DFT results

r2SCAN+rVV10 predicts that Au2SbO3 (space group Pnn2, no. 34) has a mean atomic volume of 15.2 Å3/atom.
DFT-r2SCAN predicts that LiHoGe (space group P-62m, no. 189) has a mean atomic volume of 20.0 Å3/atom.
DFT-r2SCAN gives ZnS (space group Pa-3, no. 205) a mean atomic volume of 18.1 Å3/atom. When ZnS (P63mc) is measured, the volume is 19.81 Å³/atom (diffraction).
DFT-r2SCAN gives Cr3SiTe4 (space group Cmmm, no. 65) a mean atomic volume of 31.0 Å3/atom.
r2SCAN+rVV10 gives Hg3Cd2Te5 (space group I-4m2) a mean atomic volume of 34.7 Å3/atom.
r2SCAN+rVV10 gives Si3PS (space group C2/m, no. 12) a mean atomic volume of 21.0 Å3/atom.
DFT-HSE06 predicts that tetragonal CuRh2O4 has a mean atomic volume of 10.7 Å3/atom. Measurements on it find a volume of 10.76 Å³/atom (295 K, diffraction).
DFT-r2SCAN predicts that AgGaSiO5 (space group P1, no. 1) has a mean atomic volume of 13.2 Å3/atom.
DFT-r2SCAN gives Lu2TiO5 (space group C2/m, no. 12) (NM calculation) a mean atomic volume of 12.4 Å3/atom.
DFT-PBEsol gives Ba4TiTa3O12 (space group P4/mmm, no. 123) a mean atomic volume of 13.3 Å3/atom.
HSEsol predicts that BaS3 (space group P4bm, no. 100) has a mean atomic volume of 24.1 Å3/atom. Experimentally, BaS3 (P21212) has a volume of 24.16 Å³/atom (diffraction).
r2SCAN+U predicts that Cu3O4 (space group Pm-3n) has a mean atomic volume of 10.4 Å3/atom.
DFT-r2SCAN predicts that Sr3LaWN5 (space group P1) has a mean atomic volume of 16.8 Å3/atom.
DFT-r2SCAN gives hexagonal VSi2 (NM calculation) a mean atomic volume of 12.5 Å3/atom. In the lab, VSi2 (P6422) shows a volume of 12.82 Å³/atom (diffraction).
r2SCAN+rVV10 gives Zr2PtSb4 (space group P2_1/m, no. 11) a mean atomic volume of 22.9 Å3/atom.
r2SCAN+rVV10 gives BiIr2O7 (space group Pbcn) a mean atomic volume of 12.1 Å3/atom.
DFT-r2SCAN gives CaZr5C3 (space group P3m1, no. 156) a mean atomic volume of 18.3 Å3/atom.
r2SCAN+rVV10 predicts that MoSn3As6 (space group P21) has a mean atomic volume of 22.4 Å3/atom.
DFT-r2SCAN gives Mn2Ni2GaAs (space group P2_1/m, no. 11) a mean atomic volume of 13.6 Å3/atom.
r2SCAN+U+rVV10 gives FeO(OH)·H2O (space group P21/c) a mean atomic volume of 7.2 Å3/atom.
r2SCAN+U+rVV10 gives Pb3TiO4 (space group Pmc21) a mean atomic volume of 16.6 Å3/atom.
r2SCAN+rVV10 gives RbLiAg2Cl4 (space group I222) a mean atomic volume of 24.4 Å3/atom.
r2SCAN+rVV10 gives Y3O4 (space group C2/m, no. 12) a mean atomic volume of 14.8 Å3/atom.
DFT-r2SCAN gives KSrGeNbO6 (space group P4/nmm) a mean atomic volume of 11.8 Å3/atom.
DFT-r2SCAN predicts that K2Nb3SbO11 (space group C2, no. 5) has a mean atomic volume of 12.5 Å3/atom.
r2SCAN+U predicts that La2TbTiO6 (space group Pmn2_1, no. 31) has a mean atomic volume of 14.0 Å3/atom.
r2SCAN+rVV10 predicts that YScHfSe5 (space group P3m1, no. 156) has a mean atomic volume of 26.0 Å3/atom.
DFT-r2SCAN predicts that Ti4O3N2 (space group P3, no. 143) has a mean atomic volume of 10.0 Å3/atom.
DFT-r2SCAN gives CaFeCuAs2 (space group P3m1, no. 156) a mean atomic volume of 19.5 Å3/atom.
DFT-r2SCAN gives TiGe3N5 (space group P3m1, no. 156) a mean atomic volume of 11.2 Å3/atom.
r2SCAN+rVV10 gives Pd2Bi (space group C2/m, no. 12) a mean atomic volume of 18.4 Å3/atom.
DFT-r2SCAN predicts that AgAlO2 (space group C2/m) has a mean atomic volume of 14.6 Å3/atom. In experiments on AgAlO2 (P63/mmc), the volume is 11.09 Å³/atom (diffraction).